Compound & Symmetry & System & Functional & Cell volume per atom [Å³ per atom] & lab value \\
\hline
cubic Al$_2$RuCu & Fm$\bar{3}$m & - & r²SCAN & 13.1 & - \\
rhombohedral Ga$_7$PAs$_4$Sb$_2$ & R3m & - & GGA-PBEsol & 23.9 & - \\
NiB & Pnma & - & SevenNet-0 (machine-learned potential) & 8.1 & NiB (Cmcm): volume 8.02 Å³/atom (diffraction) \\
rhombohedral KBrF$_6$ & R$\bar{3}$ & - & r²SCAN & 14.7 & - \\
SrPb4 & I4/mmm & - & GGA-PBEsol & 34.5 & - \\
tetragonal Co$_2$PdPt$_5$ & I4/mmm & +2.4% [001] uniaxial strain & HSE & 14.7 & - \\
orthorhombic Y$_4$NS$_3$ & Cmmm & - & DFT-LDA & 18.5 & - \\
orthorhombic SnHg$_2$ZnTe$_4$ & Pmm2 & - & HSE & 36.1 & - \\
Ga3AlPAs3 & R3m & - & r2SCAN0 & 21.9 & - \\
orthorhombic ordered Sr$_{0.5}$Ca$_{0.5}$Cl$_2$ & Cmmm & - & r2SCAN+SOC & 31.0 & - \\
tetragonal BCl & P4$_2$/nmc & at p = 0.5 GPa & PET-OMat-S+D3(BJ) (machine-learned potential) & 20.7 & BCl (P42/nmc) at ambient pressure: volume 22.29 Å³/atom (diffraction) \\
monoclinic Ba$_2$PbGe & C2 & - & r²SCAN & 37.6 & - \\
tetragonal RuTiAl & I4mm & - & GGA-PBEsol & 14.4 & - \\
D0c Pt$_3$Al & - & - & r²SCAN & 14.8 & - \\
Nb6Pt3CuNi2 & C2/m & at 20 GPa & GGA-PBEsol & 13.9 & - \\
tetragonal K$_2$RuO$_2$Cl$_4$ & I4/mmm & - & r2SCAN+D3(BJ) & 22.7 & - \\